1T-HfSe2 (P-3m1) / PET-OMAD-S+D3(BJ) (machine-learned potential) / K_0: 43 GPa
ordered Ga0.5Al0.5P (P-4m2) / revPBE / atomic volume: 21 Å³ per atom
AuLiB2C2 (P-3m1) / vdW-DF-cx (remark: doubtful: it includes the strain energy of another functional's geometry) / formation enthalpy: 0.1 eV per atom
SbNbC2, sheet, two layers, parallel, Sb over Nb / HSE03 / calculated energy band gap: 0.0 eV
ordered Hf0.5Zr0.5V2 (Pmma), m/n superlattice, m = 2, n = 2 / r2SCAN meta-GGA / mass per unit volume: 7.999 g/cm³ / ⟨d_NN⟩: 2.652 angstrom / cell length a: 4.888 angstrom / unit-cell edge length b: 5.354 angstrom / cell length c: 7.513 angstrom / mean interatomic distance between zirconium and its 16 nearest neighbouring atoms: 3.093 angstrom
In2Al4As4BiP (P3m1), m/n superlattice, m = 1, n = 1 / DFT (PBEsol) / formation enthalpy: -0.2 eV per atom
SnHfCO (R3m) / DFT (PBEsol) / hole effective mass (harmonic mean over directions): 0.454 m₀
AgMgLi2 (Pmma), m/n superlattice, m = 2, n = 2 / DFT (PBE) / mean interatomic distance between silver and its 8 nearest neighbouring atoms: 2.857 angstrom
A15 GaNb3 / DFT (PBEsol) / DOS within ~0.4 eV of E_F: 1.313 states/eV per atom
PbSnCs2Cl6 (P4/mmm), m/n superlattice, m = 1, n = 1 / DFT (PBEsol) / mass per unit volume: 3.854 g/cm³ / ⟨d_NN⟩: 3.001 angstrom / cell length a: 5.577 angstrom / cell length c: 11.14 angstrom / mean interatomic distance between tin and its 6 nearest neighbouring atoms: 2.775 angstrom / mean interatomic distance between lead and its 6 nearest neighbouring atoms: 2.800 angstrom
MoSe2, sheet / PBE+D3(BJ) / cell length a: 3.280 angstrom / ⟨d_NN⟩: 2.529 angstrom / thickness between the outermost atoms: 3.352 angstrom
Al2AsPS4Se4 (P2), m/n superlattice, m = 1, n = 1 / PBE+D3(BJ) / atomic volume: 25 Å³ per atom
RuCr2NbN2 (P4mm) / DFT (PBE) / net magnetization: 0.1 μB/atom
ordered PbTe0.25S0.25Se0.5 (P4mm), m/n superlattice, m = 1, n = 1 / DFT (PBEsol) / hole effective mass (harmonic mean over directions): 0.209 m₀
HCdOCl (P63mc) / DFT-LDA (remark: doubtful) / hole effective mass (harmonic mean over directions): 1.544 m₀
InNi2Ag (P4/mmm) / DFT (PBE) / atomic volume: 15 Å³ per atom
ordered NaTa0.5Nb0.5O3 (R3) / DFT (PBE) / mass per unit volume: 5.625 g/cm³ / ⟨d_NN⟩: 2.028 angstrom / cell length a: 5.547 angstrom / cell length c: 13.82 angstrom / mean interatomic distance between sodium and its 6 nearest neighbouring atoms: 2.528 angstrom
NbS2, two-dimensional (2D) nanosheet / PBE+D3(BJ) / cell length a: 3.335 angstrom / ⟨d_NN⟩: 2.471 angstrom / thickness between the outermost atoms: 3.099 angstrom
MoTe2, two-dimensional (2D) nanosheet, 180°-twisted bilayer with Te in the hollow position / rev-vdW-DF2 / conduction band minimum below the vacuum level: 4.0 eV
PdPtGe2 (Pmc21) / PET-OMAD-S (machine-learned potential) / atomic volume: 16 Å³ per atom
NbKO3 (P4mm) / MACE-MPA-0 (machine-learned potential) / formation enthalpy: -2.6 eV per atom [experimental value: NbKO3 (orthorhombic perovskite, Amm2): formation enthalpy -1336 kJ/mol (powder, 298 K, oxide melt solution calorimetry with thermochemical cycle)]
MoS2, two-dimensional (2D) nanosheet / DFT-LDA / valence band maximum below the vacuum level: 6.0 eV
TaNb2C3 (Cm) / MACE-MPA-0 (machine-learned potential) / G_Hill: 84.05 GPa / Hill-averaged Young's modulus: 231.8 GPa / highest Γ-point phonon frequency of the simulation cell: 495.3 1/cm
VTe2, two-dimensional (2D) nanosheet, bilayer, 180° twist, Te above subsurface Te / PW91 / work function Φ: 4.6 eV